DFT results

Formula & Symmetry & System & Theory & Remark & Result & experimental value \\
\hline
chalcopyrite ZnSiP2 & I-42d & - & r2SCANh & of the electrons alone, at long wavelengths & index of refraction 2.99; Δn 0.00975 & refractive index = 3.31 (at 600 nm, in the basal plane, 300 K), size of the birefringence = 0.0065 (at 2066 nm, 77 K) \\
Fe$_{2}$GaMn & Fm$\bar{3}$m & - & DFT (LDA) & - & computed bandgap energy 0.00 eV & - \\
beta-AuTi$_{3}$ & - & - & r2SCAN0 & in its own antiferromagnetic order & net magnetization 0.00 μ_B/atom & - \\
trigonal LiNbO$_{3}$ & - & - & PBE+D3 & - & lattice parameter a 5.130 Å; length of lattice vector c 13.890 Å & a = 5.146, c = 13.859 Å (ferroelectric R3c, single crystal, hexagonal setting, single-crystal XRD) \\
olivine-type LiNiO$_{4}$P & - & - & optB88-vdW & - & volume 9.9 Å³ per atom & volume = 9.81 Å³/atom (diffraction) \\
rock-salt ZrC & Fm-3m & - & DFT-PBEsol & - & formation energy -0.92 eV atom⁻¹ & formation enthalpy = -45 kcal/mol (NaCl type) \\
BiClCu$_{3}$O$_{8}$Se$_{2}$ & Pmmn & - & DFT (r2SCAN) & - & computed bandgap energy 1.07 eV & - \\
Ru & - & - & optB88-vdW & - & C33 632 GPa; C44 181 GPa; C66 188 GPa & C33 = 624.2 GPa (hcp, single crystal, 298 K), C44 = 189.1 GPa, C66 = 187.5 GPa (hcp, 300 K) \\
NbSe$_{3}$ & P2$_{1}$/m & - & AM05 & - & net magnetization 0.00 μ_B/atom & - \\
AgRb$_{2}$S$_{4}$V & Fddd & - & B3LYP & - & volume 31.3 Å³ per atom & volume = 28.16 Å³/atom (diffraction) \\
FO$_{5}$PbSeV & Pbca & on the r2SCAN structure & r2SCAN0 & - & computed smallest valence-to-conduction band separation at the same k-point 4.97 eV & - \\
ilmenite NiO$_{3}$Ti & - & - & BEEF-vdW & without LO-TO splitting & highest optical phonon frequency at Γ 650 1/cm & highest zone-centre phonon = 705 cm⁻¹ (powder, Raman spectroscopy) \\
CuNb$_{2}$Se$_{12}$Tl$_{3}$ & P2$_{1}$/c & - & r2SCAN, corrected for spin-orbit coupling & - & formation energy -0.52 eV atom⁻¹ & - \\
cubic Cu$_{3}$N & - & - & revTPSS & - & computed bandgap energy 0.00 eV & optical gap = 1.92 eV (anti-ReO3, UV-vis absorption) \\
alpha-Ta2C & P-3m1 & - & BLYP & - & formation energy -0.54 eV atom⁻¹ & formation enthalpy = -0.72 eV/atom (298.15 K) \\
cubic Ag$_{2}$MoO$_{4}$ & - & - & r2SCAN+D3 & D3 may have made this false & NAC-corrected ω$_{max}$ at Γ 869 1/cm & - \\
In$_{3}$Pd$_{2}$ & P$\bar{3}$m1 & - & DFT-PBE & - & lattice parameter a 4.607 Å; length of lattice vector c 5.621 Å & a = 4.535, c = 5.512 Å (D5_13) \\
B$_{5}$BaKO$_{9}$ & P2$_{1}$/c & on the r2SCAN structure & HISS & - & computed smallest valence-to-conduction band separation at the same k-point 7.66 eV & - \\
Ca$_{2}$CuO$_{3}$ & Immm & - & HSEsol & - & lattice parameter a 3.216 Å; b 3.738 Å; length of lattice vector c 12.078 Å & a = 3.259, b = 3.779, c = 12.239 Å (diffraction, on the paper's own axes) \\
rock-salt TiN & Fm-3m & - & PBE+D3 & the same as without the splitting, since it is a metal in PBE+D3 & NAC-corrected ω$_{max}$ at Γ 538 1/cm & - \\
CCr$_{2}$Ge MAX phase & - & - & RPBE & - & bulk modulus B 165 GPa & bulk modulus = 182 GPa (compression to 50 GPa) \\
rock-salt OSr & Fm$\bar{3}$m & on the r2SCAN structure & an optimally tuned hybrid with spin-orbit coupling & - & computed smallest valence-to-conduction band separation at the same k-point 5.81 eV & smallest direct gap = 5.79 eV (NaCl structure, 2 K, at X) \\
B$_{6}$LaNi$_{12}$ & Cmc2$_{1}$ & - & DFT (LDA) & - & net magnetization 0.00 μ_B/atom & - \\
rhombohedral Bi & - & - & HSEsol & - & bulk modulus B 39 GPa & bulk modulus = 31.5 GPa (300 K) \\